DFT-PBEsol predicts that a neutral mercury monovacancy (V_{Hg}) in cubic CsHgCl3 (40 atoms per supercell) has an avg. 1NN radial relaxation around the defect (+ outward, − inward) of 0.238 angstrom and a max. displacement of host atoms of 0.238 angstrom.

PET-OMat-S (machine-learned potential) gives NbAl in Cmmm an E_form of -0.28 eV atom⁻¹.

MACE-MPA-0+D3(BJ) (machine-learned potential) gives the (001) surface of β-PtI2 in P21/c (13.4 Å film) a γ_surf of 0.62 J/m^2.

DFT-r2SCAN predicts that the (11-20) face of TaNb2P3 in P-6m2 (10.0 Å thick film) has a N(E) within ~0.2 eV of EF of 0.443 states/eV per atom.

revPBE gives the (110) face of Li2AgSn in Fm-3m (6.7 Å thick film) (remark: doubtful: it includes the strain energy of another functional's geometry) a γ_surf of 0.49 J/m^2.

MACE-MPA-0 (machine-learned potential) predicts that the (100) face of Ga2InAsSb2 in I-4m2 (5.5 Å thick film) has a γ_surf of 0.16 J/m^2.

DFT-r2SCAN gives HfTiV4H8 in I-4 a N(E) within ~0.4 eV of EF of 0.464 states/eV per atom and an enthalpy of mixing ΔH_mix from the I41/a end members HfV2H4 and TiV2H4 of 1.448 meV/atom.

HSE06@PBE predicts that the (11-20) face of Al2AsSb in P3m1 (6.3 Å thick film) has an E_vac − E_VBM of 5.42 eV.

PBEsol+D3 predicts that sphalerite (ZnS) has a computed band gap Eg of 2.08 eV. Experiment gives it a band gap of 3.6 eV (β, 0 K).

DFT-PBEsol predicts that the (100) surface of Zr3RhCu2 in Cmmm (6.8 Å film) has a work function Φ of 3.90 eV.

DFT-PBE predicts that the (010) face of Ge2BiSbTe5 in Cm (9.1 Å thick film) (remark: doubtful: it includes the strain energy of another functional's geometry) has a γ_surf of 0.18 J/m^2.

SevenNet-0+D3(BJ) (machine-learned potential) predicts that NaBiAsBr in R3m (remark: without LO-TO splitting) has a highest-frequency Γ mode without LO–TO splitting of 164 1/cm.

rev-vdW-DF2 predicts that a neutral selenium monovacancy (V_{Se}) (site 3 of 3) in W2Se3Te in P3m1 (24-atom host supercell, chemical potentials taken from the elemental phases) has a defect formation energy of 3.13 eV.

revTPSS predicts that 3R-MoSSe in R3m (remark: doubtful: it includes the strain energy of another functional's geometry) has an E_form of -0.79 eV atom⁻¹.

PBE+D3(BJ) predicts that Sb4S5Se in Cm has a length of lattice vector a of 18.38 angstrom, a unit-cell parameter b of 3.903 angstrom, a lattice parameter c of 6.761 angstrom, a volumetric mass density of 5.012 g/cm³, an average distance from each atom to its closest neighbor of 2.705 angstrom and a β angle of the conventional unit cell of 97.14 °.

DFT-PBEsol gives the (110) face of Ge2N2O in Cmc2_1 (4.9 Å thick film) an E_vac − E_CBM of 4.72 eV.

DFT-PBE gives the (100) face of rutile-type IrO2 (11.4 Å thick film) a N(E) within ~0.2 eV of EF of 0.831 states/eV per atom.

Stillinger-Weber (force field) predicts that HgZnS2 in R3m has a volume of 22.3 Å³/atom.

DFT (LDA) gives rocksalt KBr a mean electronic dielectric constant ε∞ of 2.659, a mean long-wavelength refractive index of 1.631 and a double refraction (ne − no) of 0.000. In experiments on it, the electronic permittivity is 2.33 (NaCl structure, square of refractive index) and the refractive index is 1.5898 (at 404.656 nm, 295.15 K).

r2SCAN+rVV10 gives the (001) face of scheelite-type NaReO4 (11.5 Å thick film) an E_vac − E_VBM of 8.41 eV.

DFT-PBE predicts that a sheet of Hf4S3Te5 has a work function Φ of 4.84 eV.

HSE06@PBE gives a sheet of tetragonal PbO (1-layer slab) an E_vac − E_CBM of 1.82 eV.

DFT-r2SCAN predicts that the (11-20) face of CuCrSe2 in R3m (5.5 Å thick film) has a N(E) within ~0.2 eV of EF of 0.353 states/eV per atom, a spin polarization ratio near the Fermi energy of 100 % and a largest local spin magnetic moment μ_spin of 3.368 Bohr magnetons.

DFT-PBE gives TlGaTe2 in I4/mcm a volumetric mass density of 6.793 g/cm³, an average distance from each atom to its closest neighbor of 2.881 angstrom, a length of lattice vector a of 8.642 angstrom, a lattice parameter c of 6.930 angstrom and a mean Ga–neighbor distance (4 nearest neighbors) of 2.687 angstrom. Measurements on TlGaTe2 (I4/mcm) find a = 8.429, c = 6.865 Å (diffraction).

vdW-DF-cx predicts that the (010) face of Sc2AlN3 in C2/c (9.3 Å thick film) has an E_vac − E_CBM of 3.18 eV.

DFT-PBE predicts that the (110) face of NbNO in I4_1md (9.7 Å thick film) has an E_vac − E_CBM of 4.62 eV.

WC predicts that the (11-20) face of hexagonal close-packed Lu (10.4 Å thick film) has a N(E) within ~0.2 eV of EF of 1.836 states/eV per atom.

DFT-PBEsol gives the (110) face of Rb4HCl3 in P4/mmm (12.9 Å thick film) a γ_surf of 0.10 J/m^2.

WC gives the (010) face of NbW in Cmme (4.6 Å thick film) a N(E) within ~0.2 eV of EF of 1.204 states/eV per atom.

DFT-r2SCAN predicts that the (11-20) face of InGaAs2 in P3m1 (4.1 Å thick film) has an E_vac − E_CBM of 3.64 eV.

DFT-PBEsol predicts that Al2InGaO6 in R3 has a low-frequency dielectric constant of 12.9.

PET-OMat-S (machine-learned potential) gives the (11-20) surface of ZrRuN2 in R-3m (5.0 Å film) a γ_surf of 2.57 J/m^2.